Simulation summary

Task: estimate the DFT (LDA) result for GeSb4STe6 in P-3m1 (remark: doubtful: it includes the strain energy of another functional's geometry).
Answer: formation energy from the elements -0.1 eV per atom

When unstrained WAlO4 (C2/m) is measured, the volume is 9.78 Å³/atom (diffraction).
Task: estimate the DFT (r2SCAN) result for WAlO4 in Cmmm (uniaxial strain ε = -1.5% along [001]).
Answer: volume 10 A^3/atom

Task: estimate the B3LYP result for Sc3AlN4 in Pm-3m (uniaxial strain ε = -1.5% along [001]).
Answer: computed lowest direct band-gap energy E_dir 1.839 eV

Q: What does WC give for Rb3OI in Pm-3m?
A: The electron band mass is 0.28 m_e.

Q: What does DFT (r2SCAN) give for ZnLa3O in Pm-3m (on the lattice of MgLa3O)?
A: The mean NN distance is 2.774 angstrom and the ⟨dNN⟩ (Zn site, 12-fold coordination) is 3.623 angstrom.

Q: What does PET-MAD-S 1.6 (machine-learned potential) give for Al7P2Bi3Sb2 in R3m?
A: The formation energy from the elements is -0.2 eV per atom.

Q: What does hybrid DFT (HSE06) give for Sc3AgAl2 in P4/mmm (cell parameters taken from Sc3CuAl2)?
A: The computed bandgap is 0.0 eV.

Task: estimate the PET-MAD-S 1.6+D3(BJ) (machine-learned potential) result for Mg2BeZnSe4 in I-42m (remark: without LO-TO splitting).
Answer: maximum zone-center phonon frequency (no LO-TO splitting) 470 cm-1

Task: estimate the SCAN result for W2GaSi3 in P4mm.
Answer: computed bandgap 0.0 eV

Task: estimate the DFT (r2SCAN) result for Ti2Sn in I4/mmm (cell parameters taken from Hf2Sn).
Answer: lowest optical phonon frequency at Γ (imaginary shown as negative) 135.9 cm-1

Task: estimate the DFT (r2SCAN) result for Ag2CdGeS2Te2 in C2.
Answer: reciprocal of the direction-averaged inverse hole effective mass 0.271 m_e and highest Γ-point phonon frequency of the simulation cell 350.4 cm-1

Task: estimate the DFT (r2SCAN) result for Mo2Si3C5 in R3m (+1% biaxial strain in the (0001) plane).
Answer: lowest optical phonon frequency at Γ (imaginary shown as negative) 78.54 cm-1

Q: What does DFT (r2SCAN) give for Cs2NiPdCoS4 in C2/m?
A: The formation energy from the elements is -0.9 eV per atom.

Task: estimate the r2SCAN+D4 result for CaMg2La in Fm-3m.
Answer: volume 31 A^3/atom

Task: estimate the DFT (r2SCAN) result for Ta8Pd in I4/mmm (at 3 GPa).
Answer: lattice parameter a 9.640 angstrom, cell length c 3.368 angstrom, density ρ 16.49 g/cm3, mean NN distance 2.821 angstrom and ⟨dNN⟩ (Ta site, 14-fold coordination) 3.016 angstrom

Task: estimate the PBE0-1/3 result for Al4TiSnO10 in Amm2.
Answer: Debye temperature (elastic) 724.6 K

Task: estimate the DFT (r2SCAN) result for YAgAl in P-62m (cell parameters taken from YCuAl).
Answer: computed bandgap 0.0 eV

Task: estimate the hybrid DFT (HSE06) result for BaPtAu4 in Cmmm (under 4 GPa).
Answer: volume 21 A^3/atom

Q: What does PBE0-1/3 give for BiSbO3 in Pna21 (uniaxial strain ε = -3% along [100])?
A: The computed lowest direct band-gap energy E_dir is 4.730 eV.

Task: estimate the DFT (r2SCAN) result for SrCa5O6 in C2/m (remark: doubtful).
Answer: electron band mass 0.56 m_e

Task: estimate the DFT-PBEsol result for Ga3AsSb2 in P3m1 (remark: without LO-TO splitting).
Answer: maximum zone-center phonon frequency (no LO-TO splitting) 248 cm-1

Task: estimate the SevenNet-0 (machine-learned potential) result for W2Mo3 in I4/mmm.
Answer: volume 16 A^3/atom

Q: What does PET-OMat-S (machine-learned potential) give for CaInLaGa in F-43m?
A: The volume is 28 A^3/atom.

Task: estimate the MACE-MPA-0 (machine-learned potential) result for Pt2NiGa in P4/mmm (+6.75% [001]/[100] shear strain) (remark: without LO-TO splitting).
Answer: maximum zone-center phonon frequency (no LO-TO splitting) 226 cm-1